Simulation summary

Task: estimate the r²SCAN+rVV10 result for Cr3Ir13 (space group Amm2).
Answer: electronic DOS in a window of about ±0.4 eV centered on the Fermi energy 0.849 states/eV per atom, spin polarization around the Fermi energy 12.67 % and maximum spin magnetic moment on a single atom 2.472 μ_B

Q: What does LDA give for C12H4F4Cl2O2 (space group P-1) (remark: doubtful: it includes the strain energy of another functional's geometry)?
A: The ΔHf is -0.45 eV atom⁻¹.

Task: estimate the GFN1-xTB (tight binding) result for rhombohedral ordered WS1.5Se0.5 (space group R3m) (R3m order with 5% unlike pairs) (remark: doubtful: it includes the strain energy of another functional's geometry).
Answer: energy relative to the R3m ordering with 20% unlike pairs 1.008 meV per atom

Q: What does r²SCAN give for YGaCO (space group R-3m) (on the lattice of YAlCO)?
A: The Voigt–Reuss–Hill shear modulus is 105.4 GPa, the VRH-averaged elastic modulus E is 263.2 GPa, the elastic stiffness constant C11 is 335.6 GPa, the elastic stiffness constant C12 is 87.79 GPa and the elastic stiffness constant C13 is 112.3 GPa.

Q: What does HSE give for tetragonal TiAgSi2 (space group P4/nmm) (remark: without LO-TO splitting)?
A: The highest optical phonon frequency at Γ is 311 cm⁻¹.

In the lab, Ba2BiTaO6 (R-3) shows a band gap of 3.2 eV (film, 40 nm, optical absorption).
Task: estimate the HSE06@PBE result for rhombohedral double perovskite Ba2BiTaO6.
Answer: computed band gap 3.66 eV

Task: estimate the HSE result for rhombohedral ordered Hg0.25Cd0.75S0.75Te0.25 (space group R3m) (remark: doubtful: it includes the strain energy of another functional's geometry).
Answer: ΔHf -0.57 eV atom⁻¹

Q: What does HSE give for orthorhombic MoIrCu2Al2 (space group Fmm2)?
A: The ΔHf is -0.11 eV atom⁻¹.

Task: estimate the HSE result for AgZnNbO4 (space group I-4).
Answer: electron effective mass m* 0.62 m_e

Task: estimate the HSE result for tetragonal LiCd2GaS4 (space group I-4) (+1.5% biaxial strain in the (001) plane).
Answer: strain along the (001) plane normal -1.890 %

Q: What does GGA-PBEsol give for orthorhombic Ga2Sn4BiAs (space group Aem2) (+3.6% biaxial strain in the (001) plane)?
A: The electronic DOS in a window of about ±0.4 eV centered on the Fermi energy is 0.201 states/eV per atom, the energy relative to the unstrained structure is 13.38 meV per atom and the average of the two in-plane principal stresses (tension taken as positive) is 1.813 GPa.

Q: What does SevenNet-l3i5+D3(BJ) (machine-learned potential) give for a sheet of ordered BiOCl0.5Br0.5 (-1% biaxial strain in its plane)?
A: The energy relative to the unstrained structure is 1.984 meV per atom and the mean in-plane 2D stress (positive = tensile) is -1.294 N/m.

As measured, BaPtGe (P213) has a = 6.747 Å (chiral cubic, single crystal, 300 K, x-ray diffraction).
Task: estimate the r²SCAN result for cubic BaPtGe (space group P213).
Answer: cell length a 6.790 Å, density 8.593 g/cm3, average nearest-neighbor distance 2.693 Å, minimum first-shell distance around Ge 2.442 Å and longest Ge–neighbour distance in the first coordination sphere 2.442 Å

Q: What does HSE give for monoclinic Ti4PbSiN2 (space group P2/m)?
A: The computed band gap is 0.00 eV.

Task: estimate the r²SCAN+rVV10 result for orthorhombic MoS3 (space group Pnma) (+2.4% biaxial strain in the (001) plane, other dimensions held).
Answer: directional harmonic mean hole mass ⟨1/mh*⟩⁻¹ 1.254 m_e, energy relative to the unstrained structure 5.018 meV per atom and average of the two in-plane principal stresses (tension taken as positive) 1.480 GPa

Task: estimate the r²SCAN result for monoclinic ordered Cd0.8Zn0.2S0.2Te0.8 (space group Cm).
Answer: ΔHf -0.60 eV atom⁻¹

Q: What does r²SCAN+D3(BJ)-ATM+SOC give for monoclinic C2H6Hg (space group P21/c)?
A: The ΔHf is -0.07 eV atom⁻¹.

Task: estimate the GGA-PBEsol result for trigonal Mg2GeS4 (space group P-3m1).
Answer: K0 55 GPa

Q: What does PET-OMat-S (machine-learned potential) give for Nb3V3Fe2 (space group Fmmm) (Fmmm order with 50% unlike pairs)?
A: The ΔHf is 0.02 eV atom⁻¹.

In the lab, PdTe (P63/mmc) shows a volume of 21.17 Å³/atom (diffraction).
Q: What does MS2 give for PdTe (space group F-43m)?
A: The cell volume per atom is 26.1 Å3/atom.

Task: estimate the GGA-PBEsol result for orthorhombic Ge2SiC2 (space group Ima2).
Answer: cell volume per atom 13.2 Å3/atom

Q: What does r²SCAN give for trigonal Mn2FeNi9 (space group P-3m1)?
A: The ΔHf is -0.19 eV atom⁻¹.

Task: estimate the HSE result for tetragonal LuMgSn2 (space group P4/nmm).
Answer: computed band gap 0.00 eV

Measurements on Y2S3 (monoclinic, P21/m) find a band gap of 2.58 eV.
Q: What does mBJ give for orthorhombic Y2S3 (space group Fddd)?
A: The computed lowest direct band-gap energy E_dir is 2.706 eV.

Task: estimate the revTPSS result for orthorhombic PdS2 (space group Pnnm) (+3.6% biaxial strain in the (100) plane, other dimensions held).
Answer: electronic DOS in a window of about ±0.2 eV centered on the Fermi energy 0.574 states/eV per atom

Task: estimate the HSE result for Pb2FeMoO6 (space group Fm-3m) (remark: doubtful).
Answer: magnetization M 0.40 μ_B/atom

Q: What does SevenNet-0 (machine-learned potential) give for tetragonal Ag2CuSiO4 (space group I-4) (remark: without LO-TO splitting)?
A: The highest optical phonon frequency at Γ is 790 cm⁻¹.

Q: What does SevenNet-0 (machine-learned potential) give for monoclinic Sn2Ge4SeTe5 (space group C2/m)?
A: The lowest zone-center optical phonon frequency (negative if imaginary) is -58.16 cm⁻¹.

Q: What does r²SCAN-L give for CsCl-type CoSi?
A: The magnetization M is 0.39 μ_B/atom.

Q: What does PBEsol+SOC give for Tb2O3 (space group P-3m1) (+2% biaxial strain in the (0001) plane)?
A: The magnetization M is 2.37 μ_B/atom.

Task: estimate the r²SCAN result for orthorhombic ordered Ga0.5Al0.5Bi (space group Pmm2) (+1.5% biaxial strain in the (001) plane).
Answer: cell volume per atom 32.6 Å3/atom

Task: estimate the r²SCAN+D3(BJ) result for monoclinic ordered Bi2S0.5Te2.5 (space group Cm) (+1.5% shear strain between [010] and [001]).
Answer: average nearest-neighbor distance 2.985 Å, minimum first-shell distance around Te 3.037 Å and longest Te–neighbour distance in the first coordination sphere 3.313 Å